Calculated properties

Tm3AsS2 (space group Immm) / r2SCAN / bulk modulus 101 GPa
Sc$_6$MoO$_{12}$ (space group R-3, #148), (0001)-oriented surface / r²SCAN+rVV10 / surface energy 1.02 J/m2
Sr$_2$NbN$_3$ (space group C2/c, #15), (010)-oriented surface / r²SCAN+rVV10 / ionization energy 2.48 eV
chalcopyrite CuAlS2 (space group I-42d) / TASK / calculated band gap 2.77 eV; vs expt.: band gap 3.5 eV (optical absorption and thermoreflectance)
ordered Ga$_{0.5}$Al$_{0.5}$N (space group P3m1, #156) / DD-RSH-CAM with spin-orbit coupling / calculated excess of the least direct gap over the band gap by DD-RSH-CAM 0.00 eV
thortveitite-type In$_2$Si$_2$O$_7$ / r2SCAN / density 5.01 g/cm³ / energy above competing phases -22 meV/atom / cohesive energy 5.58 eV/atom; vs expt.: density 5112 kg/m³, or 5.112 g/cm³
BaCuScS$_3$ (space group Cmcm, #63), (130)-oriented surface / r2SCAN / surface energy 0.46 J/m2
ordered Cd$_{0.5}$Zn$_{0.5}$GeP$_2$ (space group I-4, #82), temperature: 300, carriers: holes, doping: 19 / r2SCAN / mobility of holes at 300 K by AMSET along the second-best axis 243 cm²/(V s) / share of polar phonons in the pure crystal's scattering of holes at 300 K 87 % / rate at which polar phonons scatter holes in the pure crystal at 300 K 11.5 per ps / mobility with 10¹⁹ holes per cm³ at 300 K by AMSET 119 cm²/(V s) / conductivity with 10¹⁹ holes per cm³ at 300 K by AMSET 190 S/cm / peak power factor with holes at 300 K by AMSET along the best axis 46.7 μW/(cm K²)
Ba$_2$ZnAs$_2$ (space group Ibam, #72) / r²SCAN+rVV10 / density 5.39 g/cm³ / energy above competing phases -57 meV/atom / cohesive energy 3.62 eV/atom
SrTa$_2$O$_6$ (space group Pnma, #62) / HSE06 / calculated least direct gap 4.86 eV; vs expt.: band gap 4.4 eV (orthorhombic)
La3ZnO (space group Cmcm) / r²SCAN+rVV10 / density 6.69 g/cm³ / energy above competing phases 37 meV/atom / cohesive energy 4.80 eV/atom / states at Fermi level 0.66 per eV per atom
Ruddlesden–Popper Sr$_3$Ti$_2$O$_7$ / HSE06 / volume 12.8 Å³/atom; vs expt.: volume 12.92 Å³/atom (diffraction)
AgSe$_6$Br$_2$ (space group P-1, #2) / Boltzmann equation in the hybrid HSE06+D3 (remark: without scattering by spins, k-mesh untested) / ratio of the lattice thermal conductivity in HSE06 at 300 K in the best direction to that in the worst 2.03 / lattice thermal conductivity in HSE06 at 300 K in the worst direction 0.62 W/(m K) / mean lattice thermal conductivity at 300 K by the Boltzmann equation in HSE06 0.85 W/(m K)
LaRhPdGe$_2$ (space group P4/nmm, #129) / r2SCAN / net moment 0.00 μB/atom
ScTe2 (space group P-3m1), temperature: 300, mass of: Sc, mass: 200.0 / Boltzmann equation in r²SCAN+rVV10, with Sc's mass set to 200 (remark: without scattering by electrons; metallic, and in good metals electrons carry most of the heat; the lattice part leaves out scattering by electrons, so may be too high) / lattice thermal conductivity along b at 300 K by the Boltzmann equation in r2SCAN, with one element's mass changed 4.42 W/(m K) / lattice thermal conductivity along c at 300 K by the Boltzmann equation in r2SCAN, with one element's mass changed 1.15 W/(m K)
In2Te3 (space group Imm2) / HSE06 / calculated least direct gap 0.98 eV; vs expt.: In2Te3 (F-43m): smallest direct gap 1.14 eV (298 K)
Cu$_2$CdSnTeSe$_3$ (space group Cm, #8) / r²SCAN+rVV10 / net moment 0.00 μB/atom
Mo$_3$S$_4$ (space group R-3, #148) / r2SCAN / bulk modulus 70 GPa
GdAu (space group Pm-3m) / r2SCAN / shear modulus 32 GPa / Young's modulus 85 GPa
SiAs$_4$Te$_7$ (space group P-3m1, #164) / HSE06 / calculated band gap 0.36 eV
Ca$_2$VO$_4$ (space group Fd-3m, #227) / HSE06 (remark: the magnetic order is undecided) / largest atomic moment 0.75 μB / magnetisation 0.00 T
V$_{13}$Re$_2$ (space group P-1, #2), (023)-oriented surface / r2SCAN / work function 4.78 eV
HfFeAl (space group Cmcm, #63), (010)-oriented surface / r2SCAN / surface energy 2.11 J/m2
β-Li$_2$SnO$_3$, (11-3)-oriented surface / r2SCAN / surface energy 1.10 J/m2
HgBeSe$_2$ (space group I-42d, #122) / PBEsol, with the gap widened to HSE06's / electronic permittivity with the gap widened to HSE06's 7.5 / static permittivity with the gap widened to HSE06's 14.4
Ba$_3$Ir (space group Pnma, #62) / r2SCAN / energy of formation -0.14 eV/atom
CaAg$_2$SnS$_4$ (space group I-42m, #121) / HSE06 / calculated least direct gap 2.10 eV
W$_2$Fe$_3$P (space group P6$_3$/mmc, #194) / PBEsol (remark: the magnetic order is undecided) / net moment 0.36 μB/atom
BaTeS$_3$ (space group Pnma, #62) / r²SCAN+rVV10 / volume 28.2 Å³/atom
rock salt YAs / linear response in r²SCAN / electron-phonon coupling λ 0.09
cementite-type Pd$_3$P / PBEsol / energy of formation -0.54 eV/atom
La$_3$FeO$_6$ (space group Cmc2$_1$, #36) / r²SCAN+U+rVV10 / density 6.00 g/cm³ / energy above competing phases 28 meV/atom